Simulation summary

formula; space group; theory; result; measured
monoclinic MoS2; No. 8; DFT-PBE; V/N 19.4 Å3/atom; MoS2 (R3m): volume 17.68 Å³/atom (diffraction)
tetragonal Nb2S2W3; No. 139; r2SCAN+rVV10; heat of formation -0.50 eV/atom; -
SiH4; P213; r2SCAN+D3; crystal lattice energy 15.4 kJ/mol; -
tetragonal Be4N4NaY; No. 140; DFT-HSE06; calculated E_g (direct) 3.61 eV; -
cubic C6Fr2LiN6Os; No. 225; r2SCAN+rVV10; "ρ 4.37 g cm⁻³; energy above the convex hull of competing phases 93 meV atom⁻¹"; -
Cs2SrBr2Cl2; I212121; r2SCAN+rVV10; V/N 36.1 Å3/atom; -
trigonal AsCl2Gd2; No. 164; r2SCAN+rVV10; heat of formation -2.19 eV/atom; -
monoclinic I4LaNa; No. 10; HSE06+D3; net magnetization 0.00 μB per atom; -